Calculated properties

formula & space group & system & method & remark & result & measured \\
\hline
FePS$_3$ (iron phosphorus trisulfide) & C2/m, No. 12 & - & r²SCANh & - & spin magnetic moment μ$_S$ on the iron atom 3.54 Bohr magnetons & ordered moment 4.52 μB (monoclinic layered, single crystal, for Fe, 2 K, single-crystal neutron diffraction) \\
SnCdNa$_2$S$_4$ & C2, No. 5 & on the r2SCAN+rVV10 structure & evGW0 & - & theoretical band gap 3.82 eV & - \\
antifluorite magnesium silicide & - & - & DFT (PBEsol) & - & compression modulus 56 GPa & bulk modulus 55 GPa \\
In$_2$Li$_2$GeSe$_6$ & Cc, No. 9 & - & vdW-DF2 & - & length of lattice vector a 13.315 Å; unit-cell parameter b 7.720 Å; lattice constant c 13.246 Å; β 110.26 deg & a = 12.723, b = 7.453, c = 12.67 Å (single crystal, 296 K, single-crystal diffraction, on the paper's own axes) \\
rhombohedral sulfur & R$\bar{3}$, No. 148 & - & B3LYP & it relaxed far from the starting structure & theoretical band gap 4.37 eV & S (Fddd): band gap 2.6 eV (300 K) \\
KNb$_3$O$_8$ (potassium triniobate) & Cmcm, No. 63 & - & B3LYP & - & highest vibrational frequency at Γ including longitudinal-transverse optical splitting 1006 cm⁻¹ & - \\
Rb$_3$Sb$_2$Br$_9$ & P$\bar{3}$m1, No. 164 & on the r2SCAN+rVV10 structure & an optimally tuned hybrid with spin-orbit coupling & - & theoretical band gap 2.97 eV & optical gap 2.48 eV (at an unstated temperature) \\
AlMnCu$_2$ Heusler alloy & Fm$\bar{3}$m, No. 225 & - & revTPSS & - & volume 12.5 Å3/atom & volume 13.17 Å³/atom (diffraction) \\
type-I clathrate Cu$_3$Ba$_4$Ge$_{20}$ & - & - & optB88-vdW & - & formation energy from the elements -0.32 eV per atom & - \\
hexagonal cadmium selenide & - & - & hybrid DFT (HSE06) & - & length of lattice vector a 4.345 Å; lattice constant c 7.083 Å & a = 6.05 Å \\
Cu$_4$KAsS$_4$ & P2$_1$, No. 4 & on the r2SCAN structure & LAK & - & theoretical band gap 1.53 eV & - \\
Ta4AlC3 & P63/mmc & - & HSEsol & - & rigidity modulus μ of the isotropic aggregate 172 GPa; Young's modulus (isotropic average) 423 GPa; polycrystalline Poisson's ratio ν 0.232; single-crystal elastic constant C11 496 GPa; single-crystal elastic constant C12 169 GPa; single-crystal elastic constant C13 159 GPa & shear modulus 132 GPa (β, 413 MAX phase), Young's modulus 324 GPa (β, 413 MAX phase), Poisson's ratio 0.23 (β) \\
hauerite (manganese disulfide) & Pa$\bar{3}$, No. 205 & - & DFT (PBEsol) & - & single-crystal elastic constant C33 389 GPa; single-crystal elastic constant C44 82.2 GPa; single-crystal elastic constant C66 82.2 GPa & - \\
filled skutterudite Os$_4$CeP$_{12}$ & - & - & BEEF-vdW & - & rigidity modulus μ of the isotropic aggregate 119 GPa; Young's modulus (isotropic average) 290 GPa; polycrystalline Poisson's ratio ν 0.215; single-crystal elastic constant C11 332 GPa; single-crystal elastic constant C12 88.5 GPa; single-crystal elastic constant C13 88.5 GPa & - \\
1T-ZrS2 & P-3m1 & - & r²SCAN+rVV10 & - & energy required to separate the solid into free neutral atoms 5.84 eV per atom & cohesive energy 5.98 eV per atom (heats of formation) \\
Aurivillius-phase strontium bismuth niobate & Cmc2$_1$, No. 36 & on the r2SCAN structure & G0W0 from PBE & - & theoretical band gap 3.91 eV & band gap 3.43 eV (powder, UV-visible absorption edge) \\
full-Heusler Ni2HfSn & Fm-3m & - & vdW-DF-cx & - & volume 14.9 Å3/atom & volume 15.19 Å³/atom (diffraction) \\
CrC6O6 & Pnma & - & revTPSS & it relaxed far from the starting structure & length of lattice vector a 13.503 Å; unit-cell parameter b 12.315 Å; lattice constant c 7.212 Å & a = 11.474, b = 10.894, c = 6.189 Å (11 K, diffraction, on the paper's own axes) \\
Magnéli phase tetratitanium heptoxide & - & - & HSEsol & - & theoretical band gap 1.29 eV & Ti4O7 (phase not stated): optical gap 0.25 eV (low-temperature phase, absorption onset near 5 um, optical absorption onset) \\
Sn$_3$NaK$_3$Se$_8$ & P4/nbm, No. 125 & - & SCAN & - & volume 30.7 Å3/atom & - \\
3C-silicon carbide & - & - & AM05 & - & compression modulus 221 GPa & bulk modulus 224 GPa (β (cubic)) \\
orthorhombic calcium chloride & Pnnm, No. 58 & - & rVV10 & - & theoretical band gap 5.29 eV & band gap 10.5 eV (single crystal, XPS and quantum yield) \\
defect stannite In$_2$HgTe$_4$ & - & - & DFT (PBEsol) & - & length of lattice vector a 6.194 Å; lattice constant c 12.495 Å & a = 6.186, c = 12.37 Å (defect stannite) \\
L21 VRu$_2$Ge & - & - & optB86b-vdW & - & volume 13.4 Å3/atom & - \\